{"formula": "AuScS2", "sg": "R-3m, rhombohedral", "xc": "DFT (PBEsol)", "static dielectric constant κ": 13.9}
{"formula": "ordered Cd0.125Zn0.875Se0.25Te0.75", "sg": "Pmm2, orthorhombic", "case": "biaxial ε∥ = +0.8%, (010) plane", "xc": "DFT (PBEsol)", "remark": "doubtful", "static dielectric constant κ": 11.8}
{"formula": "Li2GeO3", "sg": "Cc, monoclinic", "xc": "DFT (PBEsol)", "static dielectric constant κ": 6.7, "experiment": "Li2GeO3 (Cmc21): static permittivity = 6.36 (powder, Hakki-Coleman microwave resonator)"}
{"formula": "Tl3VSe2S2", "sg": "Fmm2", "xc": "r2SCAN meta-GGA", "static dielectric constant κ": 21.7}
{"formula": "LaLu3O6", "sg": "Pmn21, orthorhombic", "xc": "DFT (PBEsol)", "static dielectric constant κ": 26.1}
{"formula": "ZnO", "sg": "I4/m", "xc": "r2SCAN+D3(BJ)", "static dielectric constant κ": 7.3, "experiment": "ZnO (P63mc): static permittivity = 8.33"}
{"formula": "Bi2OS2", "sg": "Ibam", "case": "+4.5% shear strain between [100] and [001]", "xc": "DFT (PBEsol)", "static dielectric constant κ": 169.1}
{"formula": "Be2CuAlTe4", "sg": "I-42m", "case": "at 1.5 GPa", "xc": "DFT (PBEsol)", "static dielectric constant κ": 10.0}
{"formula": "BeNa2SiSe4", "sg": "I-4", "xc": "r2SCAN meta-GGA", "static dielectric constant κ": 9.1}
{"formula": "ZnInGaS3Te", "sg": "P1, triclinic", "xc": "DFT (PBEsol)", "static dielectric constant κ": 10.8}
{"formula": "Sr3Al2As4", "sg": "C2/c, monoclinic", "case": "biaxial ε∥ = +1.5%, (100) plane", "xc": "DFT (PBEsol)", "remark": "doubtful", "static dielectric constant κ": 18.3}
{"formula": "KLaS2", "sg": "R-3m, rhombohedral", "case": "+1.5% strain applied along the [1-100] axis", "xc": "DFT (PBEsol)", "static dielectric constant κ": 12.8}